formula & space group & system & functional & remark & result & experiment \\
\hline
CdGeS₂ & I4/mcm & (001)-plane biaxial strain: +3.6%, cell clamped out of plane & optB88-vdW & - & total DOS at the Fermi energy 0.398 states/eV per atom; strain-induced change in total energy 5.342 meV per atom; average of the two in-plane principal stresses (tension taken as positive) 0.807 GPa & - \\
ordered Ga₂Se₁.₅Te₁.₅ & Cm & - & LDA & - & total DOS at the Fermi energy 0.277 states/eV per atom & - \\
ZrN & Fm-3m & with the lattice vectors of InN & PBE & - & total DOS at the Fermi energy 0.372 states/eV per atom; average band velocity magnitude at E_F 9.444 10⁵ m/s; Hill shear modulus 123.4 GPa; Young's modulus (Voigt–Reuss–Hill average) 301.7 GPa; elastic stiffness c11 374.0 GPa; elastic stiffness c12 84.45 GPa & unstrained ZrN (Fm-3m): C11 471 GPa (295 K, neutron scattering); unstrained ZrN (fcc, Fm-3m): Young's modulus 510 GPa; unstrained ZrN (rock salt, Fm-3m): shear modulus 153 GPa (average shear modulus), C12 88 GPa \\
face-centered cubic Co & - & non-spin-polarized & TPSS & - & total DOS at the Fermi energy 2.168 states/eV per atom; average band velocity magnitude at E_F 3.190 10⁵ m/s & - \\
AuBiO₂ & P4mm & - & PBE+D3(BJ) & - & total DOS at the Fermi energy 0.127 states/eV per atom & - \\
WTiS2Te2 & P3m1 & - & PBE+D3(BJ) & - & total DOS at the Fermi energy 0.460 states/eV per atom & - \\
Mg3Hg & P63/mmc & - & r2SCAN & doubtful: the k-mesh, or the interpolation on it, may be too coarse & total DOS at the Fermi energy 0.310 states/eV per atom & - \\
Mn2AsBr & P3m1 & at 1 GPa & rVV10 & - & total DOS at the Fermi energy 0.464 states/eV per atom; average band velocity magnitude at E_F 1.478 10⁵ m/s; largest atomic spin magnetic moment 3.424 μB & - \\
GeBiInSe4 & I-4m2 & - & r2SCAN & - & total DOS at the Fermi energy 0.168 states/eV per atom & - \\
CoB & Cmcm & +2.4% [100] uniaxial strain & r2SCAN & - & total DOS at the Fermi energy 0.327 states/eV per atom; average band velocity magnitude at E_F 3.232 10⁵ m/s; strain-induced change in total energy 3.942 meV per atom; uniaxial stress σ (positive in tension) 6.879 GPa & - \\
Ir2TlPb2 & P-3m1 & - & r2SCAN & - & total DOS at the Fermi energy 0.316 states/eV per atom & - \\
PtRu₂GaAl₂ & Cmmm & - & PBEsol & - & total DOS at the Fermi energy 0.224 states/eV per atom & - \\
Sr₂RuZrO₆ & I4/m & - & PBE & - & total DOS at the Fermi energy 0.260 states/eV per atom; spin polarisation in the vicinity of the Fermi level -100 %; largest atomic spin magnetic moment 1.456 μB & - \\
TiSi₂ & Fm-3m & - & optB88-vdW & - & total DOS at the Fermi energy 1.298 states/eV per atom; average band velocity magnitude at E_F 3.295 10⁵ m/s & - \\
InGaNAs & P3m1 & +3.6% [1-100] uniaxial strain & PBEsol & - & total DOS at the Fermi energy 0.356 states/eV per atom; strain-induced change in total energy 3.271 meV per atom; uniaxial stress σ (positive in tension) 1.112 GPa & - \\
ZnSiPAs & R3m & - & PBE & - & total DOS at the Fermi energy 0.269 states/eV per atom; average band velocity magnitude at E_F 4.449 10⁵ m/s & - \\